Compound; Symmetry; Theory; Calculated E_g [eV]; experiment
Hf₃SnO₈; P2; r²SCAN; 4.4; -
NaMn₅Cl₁₂; C2/m; r²SCAN+U+rVV10; 0.2; -
Cu2BeGeTe4; I-4; HSE06+D3; 0.9; -
SiBrCl₂; C2/m; DD-RSH-CAM with spin-orbit coupling; 7.7; -
wurtzite-derived Mg₂PN₃; -; HSE06; 5.1; band gap = 5.3 eV (powder, N K-edge X-ray emission and absorption spectroscopy)
beta-gallium(III) selenide; Cc; HSE06; 2.1; band gap = 1.98 eV (β, 300 K, electrical)
MgCdO₂; R-3m; HSE06; 2.9; -
Ba3Mn2O8; R-3m; HSE06; 3.7; -